Simulation summary

ordered CdS0.4Se0.6 (R-3m, no. 166)
functional: LDA
atomic volume: 21 A^3/atom

chalcopyrite CdSiP2
functional: PBEsol
atomic volume: 21 A^3/atom

SrCaRh4Sn4 (Cmmm), -1.5% uniaxial strain along [001]
functional: r²SCAN
atomic volume: 22 A^3/atom

TiSi3C4 (Pmm2), +1% biaxial strain in the (001) plane
functional: GFN1-xTB (tight binding)
atomic volume: 11 A^3/atom

La2Ge2S (R-3m, no. 166)
functional: PET-OMAD-S (machine-learned potential)
atomic volume: 24 A^3/atom

TiP2O6F2 (P-3, no. 147)
functional: rVV10
atomic volume: 13 A^3/atom

ZnHOF (Cm, no. 8)
functional: PBEsol
atomic volume: 10 A^3/atom
lab value: ZnHOF (Pnma): volume = 9.38 Å³/atom (diffraction)

MgHgS2 (P-4m2)
functional: r²SCAN
atomic volume: 24 A^3/atom